Task: estimate the PBE result for Hf2CoNi3Si4 (C222, #21) (ε_biax = -0.75% in the (100) plane).
Answer: longest Ni–neighbour distance in the first coordination sphere 2.262 angstrom and relative change in the (100) interplanar spacing 0.651 %

Task: estimate the HSE06@PBE result for Hf2ZrO6 (Immm, #71) (under 6 GPa).
Answer: theoretical lowest direct bandgap 5.563 eV

Task: estimate the RPBE result for Heusler LiAg2In (Fm-3m) (+2% uniaxial strain along [111], other dimensions held).
Answer: electronic density of states near the Fermi level (within about 0.2 eV) 0.283 states/eV per atom and Fermi velocity averaged over the Fermi surface 12.23 10⁵ m/s

Task: estimate the PBE+D3(BJ) result for Na2Sb2TeSe3 (Pm, #6) (ε_biax = -3% in the (001) plane).
Answer: atomic volume 25.9 Å3/atom

Task: estimate the LDA (VWN) result for a sheet of GaTe.
Answer: theoretical lowest direct bandgap 1.690 eV

Task: estimate the PET-OMAD-S (machine-learned potential) result for SrSiSb (R3, #146).
Answer: atomic volume 29.2 Å3/atom

Q: What does PBE give for TiNbMo2O10 (P4mm, #99) (remark: doubtful)?
A: The electronic density of states near the Fermi level (within about 0.4 eV) is 0.191 states/eV per atom.

Task: estimate the LAK result for Cs2HgBiF6 (Fm-3m, #225) (under 4 GPa).
Answer: density of states at the Fermi energy 0.362 states/eV per atom

Task: estimate the r2SCAN result for HfFe3 (R-3m, #166).
Answer: net magnetization 1.62 μB per atom

Q: What does PET-OMat-S (machine-learned potential) give for Fe3Li (Pm-3m, #221) (remark: without LO-TO splitting)?
A: The top zone-centre optical mode is 491 cm-1.

Task: estimate the r2SCAN result for Ga3As2Sb (P3m1, #156).
Answer: E_f -0.35 eV per atom

Q: What does GLLB-SC give for 2H-ZnS (+3% axial strain along [1-100] at fixed cross-section)?
A: The theoretical bandgap is 3.33 eV.
As measured, unstrained ZnS (2H, P63mc) has a band gap of 3.91 eV (2 K, gap at Gamma).

Task: estimate the GFN1-xTB (tight binding) result for AlB3N4 (Imm2, #44) (under 1.5 GPa).
Answer: atomic volume 10.3 Å3/atom

Q: What does HSEsol give for InGaO3 (Cm, #8)?
A: The theoretical lowest direct bandgap is 2.857 eV.
Measurements on InGaO3 (β-Ga2O3 type, C2/m) find a band gap of 3.3 eV (approximate).

Q: What does LDA+U give for SnVN2F2 (Pm)?
A: The highest spin magnetic moment among all atomic sites is 1.058 Bohr magnetons.

Q: What does r2SCAN+rVV10 give for ordered FeSe0.25Te0.75 (P4mm, #99) (-4.5% strain applied along the [100] axis)?
A: The net magnetization is 1.20 μB per atom.

Q: What does LDA give for wurtzite-derived ZnSiN2 (under 10 GPa)?
A: The electron effective mass m* is 0.38 m_e.

Q: What does PET-OMat-S (machine-learned potential) give for Mn2AlB2 MAB phase (-2.4% axial strain along [100] at fixed cross-section)?
A: The strain energy per atom is 7.708 meV atom⁻¹ and the tension-positive uniaxial stress is -11.67 GPa.

Q: What does optB88-vdW give for L12 NbRu3 (Pm-3m) (at 7.5 GPa)?
A: The second-order elastic constant C44 is 185.8 GPa, the Hill-averaged Poisson ratio is 0.301, the aggregate compressional wave velocity VP is 6.549 km s⁻¹, the isotropic aggregate VS is 3.496 km s⁻¹ and the Debye characteristic temperature from elastic data is 477.3 K.

Q: What does MACE-MPA-0 (machine-learned potential) give for Sr2NbTiO6 (P4/mmm, #123) (remark: without LO-TO splitting)?
A: The top zone-centre optical mode is 562 cm-1.

Task: estimate the PBE result for TlAlF4 (I4/mcm, #140) (ε_biax = +0.75% in the (110) plane).
Answer: theoretical bandgap 4.17 eV

Task: estimate the LDA result for BaHfH6 (C2/m, #12).
Answer: electronic density of states near the Fermi level (within about 0.2 eV) 0.027 states/eV per atom

Q: What does PBEsol give for PdAu4 (C2/m, #12)?
A: The minimum first-shell distance around Pd is 2.819 angstrom and the longest Pd–neighbour distance in the first coordination sphere is 2.906 angstrom.

Task: estimate the PBE result for Cd3S2Se (P3m1, #156) (ε_biax = -3% in the (0001) plane).
Answer: relative change in the (0001) interplanar spacing 2.552 %

Task: estimate the PBEsol result for W2AgNi (Pmmm, #47).
Answer: electronic density of states near the Fermi level (within about 0.2 eV) 1.023 states/eV per atom and Fermi velocity averaged over the Fermi surface 3.734 10⁵ m/s

Q: What does LDA give for Cs2RbSn3I9 (P-3m1)?
A: The atomic volume is 44.3 Å3/atom.

Task: estimate the PBE result for Ti2Nb2Co5Ni (P4/mmm, #123).
Answer: net magnetization 0.42 μB per atom

Q: What does PBEsol give for Cu2O (Pn-3m) (+4.5% uniaxial strain along [110], other dimensions held)?
A: The minimum optical phonon frequency ω_min at the Γ point (imaginary modes negative) is 66.41 cm-1.

Q: What does PBE give for ScCuTe2 (P3m1, #156) (+1% strain applied along the [11-20] axis)?
A: The lattice parameter a is 4.234 angstrom, the c-axis lattice parameter is 6.774 angstrom, the calculated density is 5.703 g/cc, the mean nearest-neighbour distance is 2.671 angstrom, the minimum first-shell distance around Sc is 2.910 angstrom and the longest Sc–neighbour distance in the first coordination sphere is 3.031 angstrom.

Task: estimate the HSE06@PBE result for Ba2BiNbO6 (Amm2, #38).
Answer: theoretical lowest direct bandgap 1.653 eV
In experiments on Ba2BiNbO6 (double perovskite, R-3), the smallest direct gap is 3.24 eV (film, UV-vis transmission and reflection).

Task: estimate the PBE result for RuPb2TaO6 (Fm-3m, #225) (-3% equibiaxial strain in (111), other strain components zero).
Answer: electronic density of states near the Fermi level (within about 0.2 eV) 0.319 states/eV per atom, spin polarization near EF -71.16 %, highest spin magnetic moment among all atomic sites 0.742 Bohr magnetons, strain energy per atom 32.07 meV atom⁻¹ and mean in-plane stress σ∥ (positive = tensile) -13.53 GPa

Task: estimate the r2SCAN result for Ta5NbRu6 (C2/m, #12) (under 6 GPa).
Answer: atomic volume 15.5 Å3/atom